First-principles data

r2SCAN+rVV10 predicts that BaSrNCl [R-3m] has an atomic volume of 24.9 Å³ per atom. r2SCAN+U predicts that CaNi4O6 [Cmcm, no. 63] has an atomic volume of 9.8 Å³ per atom. r2SCAN+rVV10 gives Ce2Na3NpSe6 [C2/m, no. 12] an atomic volume of 27.1 Å³ per atom. r2SCAN+rVV10 predicts that C32H24N2O14Rh2 [P-1] has an atomic volume of 10.7 Å³ per atom. DFT-r2SCAN predicts that Ag3Y4Zn [Pmm2, no. 25] has an atomic volume of 24.4 Å³ per atom. DFT-r2SCAN predicts that Hf2Mn4Al3C3 [C2/c] has an atomic volume of 12.5 Å³ per atom. DFT-r2SCAN gives CuMoPd6 [P4/mmm, no. 123] an atomic volume of 14.5 Å³ per atom. DFT-r2SCAN gives CuSi3Y2 [Fmmm, no. 69] an atomic volume of 18.7 Å³ per atom. DFT-r2SCAN gives Ba2CaNpO6 [P21/c, no. 14] an atomic volume of 16.2 Å³ per atom. DFT-r2SCAN predicts that K2O5Zr2 [Pnna, no. 52] has an atomic volume of 15.3 Å³ per atom. In the lab, it shows a volume of 15.36 Å³/atom (diffraction). r2SCAN+rVV10 predicts that AsCu3F6O2 [C2/m, no. 12] has an atomic volume of 13.7 Å³ per atom. DFT-r2SCAN gives La3Co7Al2 [R-3m] an atomic volume of 16.3 Å³ per atom. DFT-r2SCAN gives CaNb3Se6 [P63/mcm, no. 193] an atomic volume of 23.7 Å³ per atom. DFT-r2SCAN predicts that AuLa2Rh2 [Cmmm, no. 65] has an atomic volume of 23.2 Å³ per atom. r2SCAN+U predicts that Ba6La2Co4O15 [Cc] has an atomic volume of 16.0 Å³ per atom. DFT-r2SCAN predicts that Fe2Ni3Rh [Cmmm, no. 65] has an atomic volume of 11.7 Å³ per atom.